When hexagonal La2O3 (+1.5% uniaxial strain along [1-100], other dimensions held) is calculated with r²SCAN0, the computed band gap is 6.3 eV. In experiments on unstrained La2O3 (P-3m1), the band gap is 5.5 eV (optical edge). We ran r2SCAN on rhombohedral TiBaO3 (R3m, no. 160) and found that its computed band gap is 2.9 eV. Experimentally, TiBaO3 (P4mm) has a band gap of 3.2 eV (undoped).